Calculated properties

With rev-vdW-DF2, we obtain for Mo1 Ta2 (P-3m1, No. 164) a density of states N(E) averaged over approximately EF ± 0.2 eV of 0.949 states/eV per atom.
Calculations on Mg1 S3 Zn2 (Immm, No. 71) with r2SCAN yield a cell volume per atom of 16.7 Å3/atom.
With r2SCAN, we obtain for ordered Cd0.2Zn0.8S0.6Te0.4 (Imm2, No. 44) an electron band mass of 0.15 m_0.
When SiBr4 (P21/c) at ambient pressure is measured, the volume is 33.91 Å³/atom (147 K, diffraction). Calculations on SiBr4 (silicon tetrabromide) (I-42m, No. 121) (at 2 GPa) with vdW-DF2 yield a cell volume per atom of 30.6 Å3/atom.
Calculations on Ba1 Cd1 Pt4 (F-43m, No. 216) (-1% equibiaxial strain in (001)) with r2SCAN (remark: without LO-TO splitting) yield a highest phonon wavenumber at q = 0 (without LO–TO splitting) of 201 cm⁻¹.
Calculations on Ag2 In1 Ta1 (P4mm, No. 99) with MS1 yield a density of states N(E) averaged over approximately EF ± 0.2 eV of 0.378 states/eV per atom and a mean Fermi velocity ⟨vF⟩ of 5.668 10⁵ m/s.
Calculations on ordered Cs1.5Rb0.5Te (P-4m2, No. 115) with HSE06 yield a calculated VBM–CBM gap of 2.50 eV.
With r2SCAN+SOC, we obtain for LiAgCdSiSe3Te (P1) a cell volume per atom of 26.2 Å3/atom.
With HSE06, we obtain for PtPd3 (P-6m2) a density of states N(E) averaged over approximately EF ± 0.2 eV of 1.355 states/eV per atom and a mean Fermi velocity ⟨vF⟩ of 3.517 10⁵ m/s.
Calculations on Al1 Be1 Cu1 Se3 (Cm, No. 8) with PET-OMAD-S (machine-learned potential) yield a cell volume per atom of 19.7 Å3/atom.
Calculations on La1 Ru1 Sn3 (I4mm, No. 107) with PBEsol yield a lowest q = 0 optical phonon frequency ν_opt (minus sign if imaginary) of 72.56 cm⁻¹, a phonon-induced electrical resistivity parallel to the basal plane at room temperature of 34.84 μΩ-cm, an e-ph resistivity at room temperature (I ∥ c) of 18.31 μΩ-cm, a λ of 0.278 and an electron MFP at room temperature of 8.670 nm.
Calculations on ordered Cd0.75Mg0.25S0.75Se0.25 (R3m, No. 160) with r2SCAN yield a density of 4.367 g/cm^3, an average nearest-neighbor distance of 2.507 Å, a lattice constant a of 8.320 Å, a unit-cell edge length c of 10.21 Å and an average Mg-site bond length (4 nearest neighbors) of 2.486 Å.
With r2SCAN, we obtain for Br6 Ca1 Cs1 La1 (P312, No. 149) a lattice constant a of 7.649 Å, a unit-cell edge length c of 7.838 Å, a density of 3.308 g/cm^3 and an average nearest-neighbor distance of 2.992 Å.
With PBEsol, we obtain for In1 Ni1 Zr2 (P4/mmm, No. 123) (remark: without LO-TO splitting) a highest phonon wavenumber at q = 0 (without LO–TO splitting) of 170 cm⁻¹.
With HSE06, we obtain for Cu1 Hf1 Sn1 (P6_3mc, No. 186) (at the lattice parameters of CuTiSn) a density of states N(E) averaged over approximately EF ± 0.2 eV of 0.271 states/eV per atom.
With PBEsol, we obtain for In3Al2As5 (I-4m2) (on the lattice of In3Al2P5) a calculated min. direct gap of 0.839 eV.